Computed values

Formula	Symmetry	Case	experimental value	Theory	Remark	Result
Cd₂OSe	No. 36	(100) facet, 7.5 Å film	-	GGA-PBEsol	-	E_surf 0.34 J/m²
WRh3	P63/mmc	Fe substituting for Rh, 1 in 18	-	GGA-PBEsol	-	electronic DOS in a window of about ±0.4 eV centered on the Fermi energy 0.688 states/eV per atom; spin polarisation near the Fermi level 1.99 %; total magnetic moment per cell 1.097 μB; maximum site-projected spin moment 1.183 μB
AgNaF₆	No. 148	K substitutional on Na, 1 in 4	-	r²SCAN	doubtful	ΔE_sub -0.18 eV
Ga₂AgPt₃	No. 123	(110) facet, 8.1 Å film	-	TASK	-	electronic DOS in a window of about ±0.2 eV centered on the Fermi energy 0.318 states/eV per atom
gold	No. 225	-	-	LDA	-	electronic DOS in a window of about ±0.4 eV centered on the Fermi energy 0.248 states/eV per atom
Rh₃IrY₂Ge₄	No. 21	Pb substitutional on Ge (next to 1 Ge and 4 Rh), 1 in 12	-	r²SCAN	-	a 5.847 Å; b-axis length 5.845 Å; c 10.44 Å; average of the 5 shortest interatomic distances from the doping site 2.647 Å; ΔV_atom/V_atom 2.350 %
WCo₂Si₂	No. 139	(100) facet, 5.3 Å film	-	r2SCAN+rVV10	-	WF 4.93 eV
CaTi2O4-type magnesium aluminate	-	-	-	HSE06	-	theoretical largest energy gap near the Fermi level 7.116 eV; theoretical HOMO-LUMO gap 7.116 eV
AlNi₈Zr₃	No. 8	-	-	HSEsol	-	electronic DOS in a window of about ±0.4 eV centered on the Fermi energy 0.496 states/eV per atom
Ti2Ru3RhAl2	Pmm2	-	-	r²SCAN	-	a 3.041 Å; b-axis length 4.268 Å; c 8.536 Å
Nb11W	Immm	(001) surface, 14.7 Å film	-	GGA-PBEsol	-	electronic DOS in a window of about ±0.2 eV centered on the Fermi energy 1.197 states/eV per atom
Zn₃Zr₄Hf	No. 123	Ta substitutional on Zr (next to 4 Hf, 4 Zn and 4 Zr), 1 in 16	-	GGA-PBEsol	-	electronic DOS in a window of about ±0.4 eV centered on the Fermi energy 0.824 states/eV per atom
Ti₂AsPSe₈	No. 12	-	-	HSE06+D3(BJ)	doubtful: it includes the strain energy of another functional's geometry	formation enthalpy -0.59 eV/atom
Sn₂AuCo₃	No. 164	(10-10) facet, 14.9 Å film	-	r2SCAN+rVV10	doubtful: it includes the strain energy of another functional's geometry	E_surf 1.33 J/m²
fluorite-type Sn₂Pt	-	-	-	BEEF-vdW	-	electronic DOS in a window of about ±0.4 eV centered on the Fermi energy 0.404 states/eV per atom
aluminum telluride	No. 9	Pb substitutional on Al (site 2 of 2), 1 in 24	undoped Al2Te3 (phase not stated): band gap 2.5 eV	r2SCAN+rVV10	-	theoretical largest energy gap near the Fermi level 1.263 eV; theoretical HOMO-LUMO gap 0.000 eV
ordered In₀.₆₂₅Ga₀.₃₇₅Sb	No. 1	Si substitutional on Ga (site 3 of 3), 1 in 6	-	LDA	doubtful: it includes the strain energy of another functional's geometry	ΔE_sub 1.12 eV
ordered SnS₁.₆Se₀.₄	No. 164	Ge substitutional on Sn (site 1 of 3), 1 in 15	undoped SnS1.6Se0.4 (alloy, P-3m1): band gap 1.9 eV (300 K, piezoreflectance)	r2SCAN+D3(BJ)	-	theoretical largest energy gap near the Fermi level 0.841 eV; theoretical HOMO-LUMO gap 0.841 eV
ScSe₂	No. 12	(001) facet, 5.2 Å film	-	HSE06	-	theoretical lowest direct bandgap 2.085 eV
ZnAuGe	No. 216	-	-	GGA-PBEsol	-	lowest optical phonon frequency at Γ (imaginary shown as negative) 137.2 cm-1
Ni₄W₃NbGe₄	No. 6	-	-	r²SCAN	-	formation enthalpy -0.15 eV/atom
TiSnS₂Te₂	No. 44	-	-	r²SCAN	-	D_calc 4.766 g/cm³; mean nearest-neighbour (NN) spacing 2.572 Å; a 7.282 Å; b-axis length 7.976 Å; c 11.66 Å; average nearest-neighbor distance around Ti (CN = 6) 2.628 Å
Al₂Pt₈Rh	No. 12	(001) facet, 17.7 Å film	-	HSEsol	doubtful: it includes the strain energy of another functional's geometry	E_surf 2.12 J/m²
Ru₂Ta	No. 141	-	-	r²SCAN	-	formation enthalpy -0.26 eV/atom